When CuMnO2 in C2/m, monoclinic is calculated with r²SCAN+rVV10, the maximum atomic magnetic moment μ_max is 3.25 Bohr magnetons, the μ0M is 0.00 T and the energy of the lowest non-ferromagnetic order relative to the ferromagnetic state is -52 meV per magnetic atom. As measured, CuMnO2 (C2/m) has an ordered moment of 3.03 μB (for Mn, roughly, at 4 K, by neutron diffraction, on a powder).
When Ra6Ni2O9 in I4/m is calculated with r²SCAN+U, the net magnetization is 0.00 μB/atom.
When hexagonal strontium aluminate in P6322, hexagonal is calculated with DFT (PBE), the volume per atom is 14.4 Å³/atom. Experiment gives SrAl2O4 (P21) a volume of 13.71 Å³/atom (diffraction).
When CePd3Al6 in P6/mmm, hexagonal is calculated with DFT (PBE), the volume per atom is 17.4 Å³/atom.
We ran DFT (r2SCAN) on Cs2NaScH6 in Fm-3m and found that its volumetric mass density is 3.09 g/cm3, its energy above the convex hull of competing phases is 21 meV/atom and its E_coh is 2.43 eV atom⁻¹.
When K2TaO3F in I4mm, tetragonal is calculated with DFT (r2SCAN), the calculated smallest direct band-gap energy Eg,dir is 3.72 eV.
When RbAg2F7 in Pnma, orthorhombic is calculated with DFT (r2SCAN), the calculated band-gap energy is 1.11 eV.
When CaCuAs in P63/mmc, hexagonal is calculated with DFT (r2SCAN), the G-modulus is 50 GPa and the E is 121 GPa.
We ran DD-r²SCANH with spin-orbit coupling on Li11Sr2N5 in Cmmm, orthorhombic and found that its excess of the smallest direct bandgap over the fundamental bandgap at the DD-r2SCANH level is 0.25 eV.
When TiCoB in Pnma, orthorhombic is calculated with DFT (r2SCAN), the net magnetization is 0.00 μB/atom.
We ran hybrid DFT (HSE06) on Ca2Pb in Pnma and found that its calculated band-gap energy is 0.36 eV. In the lab, it shows a band gap of 0.46 eV (temperature dependence of resistivity).
We ran DFT (PBE) on Pb3IF5 in P-6m2 and found that its volume per atom is 22.0 Å³/atom.